Calculated properties

Compound  Space group  Case  Method  Result  lab value
SrMg2CO  P3m1, no. 156  -2.4% biaxial strain in the (10-10) plane  PBE+D3  mean atomic volume 15.2 Å^3/atom  -
MnP-type WP  Pnma  -  PBEsol  volumetric mass density 12.47 g cm⁻³; mean nearest-neighbour (NN) spacing 2.458 Å; unit cell dimension a 5.691 Å; cell length b 3.228 Å; c lattice constant 6.226 Å; mean distance d_avg of the 6 nearest atoms from the W site 2.492 Å  density 12.4 g/cm³, a = 5.717, b = 3.238, c = 6.219 Å (diffraction, on the paper's own axes)
HfVNb2N4  P2/m  -0.8% biaxial strain in the (100) plane  LDA  N(E) within ~0.2 eV of EF 0.535 states/eV per atom; elastic strain energy 1.962 meV atom⁻¹; average in-plane normal stress (+ tensile, − compressive) -3.666 GPa  -
LiSr4Mg  I422, no. 97  -1.5% biaxial strain in the (100) plane  PBEsol  N(E) within ~0.2 eV of EF 1.109 states/eV per atom; elastic strain energy 0.758 meV atom⁻¹; average in-plane normal stress (+ tensile, − compressive) -0.215 GPa  -